Calculated properties

When L12 LaPd3 [Pm-3m] is calculated with PBE, the lattice constant a is 4.231 Å, the density is 10.05 g/cm³ and the mean distance to the nearest neighbour is 2.991 Å. In experiments on LaPd3 (Pm-3m), a = 4.234 Å (diffraction).
We ran Stillinger-Weber (force field) on CdHgTe2 [P3m1] (-3% uniaxial strain along [11-20]) and found that its lowest optical phonon at the zone centre (negative if imaginary) is 44.81 cm⁻¹.